Within SOGGA11, a neutral U vacancy in UIr2Si2 [I4/mmm] (30-atom cell, from the pure elements) (remark: doubtful: it includes the strain energy of another functional's geometry) is found to have a formation enthalpy of 1.50 eV. The v_Se^{×} defect in Cu2Ga2SeTe3 [#5] (32-atom supercell, referenced to the pure elements) was studied in DFT-r2SCAN, where its formation enthalpy equals 2.86 eV. Within evGW@r2SCAN, kesterite Cu2GeS4Zn is found to have a calculated maximum gap around the Fermi energy of 1.506 eV and a calculated HOMO-LUMO gap of 1.506 eV. Experiment gives Cu2GeS4Zn (I-4) a band gap of 2.11 eV (10 K, optical transmission). Within DFT-HSE06, a (110)-oriented Nb2Ta3W5 surface [#10] (4.7 Å thick) (remark: doubtful: it includes the strain energy of another functional's geometry) is found to have an E_surf of 3.39 J/m2. Within PET-OMat-S (machine-learned potential), the v_Ni^{×} defect in B2NiRh3 [#12] (36-atom supercell, referenced to the pure elements) is found to have a formation enthalpy of 0.68 eV. The (110) surface of MnRh2Al [Fm-3m] (4.2 Å film) was studied in DFT-HSE06, where its near-Fermi-level density of states (DOS, window half-width ≈ 0.2 eV) equals 0.303 states/eV per atom and its highest spin magnetic moment among all atomic sites equals 4.371 μ_B. Within DFT-r2SCAN, TiV5Sb2 [P-4m2] is found to have a unit-cell parameter a of 4.958 Å and a unit-cell edge length c of 4.949 Å. Within DFT-PBEsol, a (100)-oriented AgO2Pd surface [#12] (17.2 Å thick) is found to have a calculated E_g^dir of 0.454 eV. Within DFT-HSE06, the v_Al^{×} defect (next to 4 Sb) in Al5AsPSb3 [#160] (40 atoms per supercell) is found to have a calculated maximum gap around the Fermi energy of 0.506 eV and a calculated HOMO-LUMO gap of 0.000 eV. Within DFT-PBEsol, Ti4CrGe3 [I4/mcm] (remark: without LO-TO splitting) is found to have a highest Γ-point phonon frequency of 346 cm-1. Within DFT-r2SCAN, CaSb3 [#12] is found to have a near-Fermi-level density of states (DOS, window half-width ≈ 0.4 eV) of 0.175 states/eV per atom. Within DFT-PBEsol, a slab cut parallel to the (001) plane of Au3Cu2 (thickness ≈ 13 Å, indexed as {111} in the underlying tetragonal cell) is found to have a work function Φ of 4.95 eV. a (100)-oriented KLiTe2Zn surface [#119] (4.3 Å thick) was studied in DFT-HSE06, where its calculated E_g^dir equals 2.762 eV. Within DFT (LDA), a (001)-oriented Cl3K surface [#2] (7.6 Å thick) (remark: doubtful: it includes the strain energy of another functional's geometry) is found to have an E_surf of 0.12 J/m2. AsBa4P3Pt8 [#21] was studied in DFT-PBEsol, where its average volume per atom equals 26.0 Å³ per atom. A slab cut parallel to the (001) plane of GeO2 (around 10 angstroms thick, outermost oxygen swapped out for sulfur) was studied in DFT-PBEsol, where its electron affinity (EA) equals 5.01 eV.